DFT results

| Compound | Space group | System | Functional | Remark | Result | expt. |
|---|---|---|---|---|---|---|
| spinel Lu2MgS4 | - | - | r2SCAN+rVV10, at 300 K with vibrations | - | volume at 300 K with vibrations by r2SCAN 23.36 Å³ per atom | volume = 23.44 Å³/atom (diffraction) |
| ordered W0.75Mo0.25Se2 | No. 187 | - | r2SCAN+rVV10 | - | volume 21 Å³ per atom | - |
| Cd5OS4 | I-4 | (210) surface, slab: large | the study of adsorption in HSE06+D4 (starting from r2SCAN's structures) | at this coverage | adsorption energy of H by HSE06+D4 -0.03 eV | - |
| MoMn3B4 (001) | No. 6 | slab: large | r2SCAN | - | adsorption energy of OH by r2SCAN -1.503 eV | - |
| Mn2Ga5 | No. 127 | - | r2SCAN | the magnetic order is undecided | net magnetic moment 0.7 μB per atom | saturation moment per atom = 0.3871 μB (magnetisation measurement) |
| MnV2O5 | Cmcm | - | r2SCAN+U+rVV10 | - | shear modulus 65 GPa; Young's modulus 173 GPa | - |
| La3ScO6 | No. 206 | - | HSE06 | - | computed band gap 3.9 eV | - |
| Ca7CdIn16O32 | No. 215 | - | r2SCANh | - | computed band gap 3.3 eV | - |
| PrTh (0001) | No. 166 | - | r2SCAN | - | adsorption energy of H by r2SCAN -0.80 eV | - |
| Zn15SnGe16O48 | No. 146 | - | r2SCANh | - | net magnetic moment 0.0 μB per atom | - |
| LiCo5Al6 | No. 164 | - | r2SCAN | - | formation energy -0.5 eV per atom | - |
| SrTl | Pm-3m | - | r2SCAN+rVV10 | - | volume 33 Å³ per atom | volume = 32.58 Å³/atom (diffraction) |
| Be2Ge2As3P | No. 5 | - | an optimally tuned hybrid with spin-orbit coupling | - | computed band gap 1.3 eV | - |
| Y5Sb4S | C2/m | - | r2SCAN | 100% if the elements aren't told apart | share of the equilibrium shape on its main form of face 68 % | - |
| Sc3S | No. 63 | - | r2SCAN | the magnetic order is undecided | largest atomic moment 0.16 μB; magnetisation 0.00 T; size of the spin polarisation at Fermi level 0.00 %; lead of parallel spins over the best other order -2 meV per magnetic atom | - |
| cubic quadruple perovskite PbMn7O12 | - | - | r2SCAN | - | shear modulus 82 GPa; Young's modulus 218 GPa | - |
| La2Ni2O5 | No. 15 | - | HSE06 | - | largest atomic moment 1.65 μB; magnetisation 0.00 T; lead of parallel spins over the best other order -26 meV per magnetic atom | - |
| AgIn3P2Se2 | No. 115 | - | HSE06 | - | computed least direct gap 0.94 eV; computed band gap with spin-orbit coupling 0.89 eV | - |
| Tl8ZnSn7P8S32 | No. 1 | - | HSEsol | - | volume 25 Å³ per atom | - |
| NaPd3S4 | No. 223 | - | HSE06 | - | computed band gap 0.0 eV | - |
| AgTiO(PO4) | Pna21 | (100) surface | r2SCAN | - | surface energy 0.6 J/m² | - |
| CaHf15O31 | P1 | - | HSE06 | - | computed band gap 4.9 eV | - |
| InSb15Br48 (130) | No. 8 | - | r2SCAN+rVV10 | perhaps lowered by a distortion | surface energy 0.2 J/m² | - |
| ordered Ta0.5Nb0.5 | No. 65 | - | RPBE | - | adsorption energy of H by RPBE -0.87 eV; adsorption energy of OH by RPBE -1.558 eV; adsorption energy of H less that of OH by RPBE 0.69 eV | - |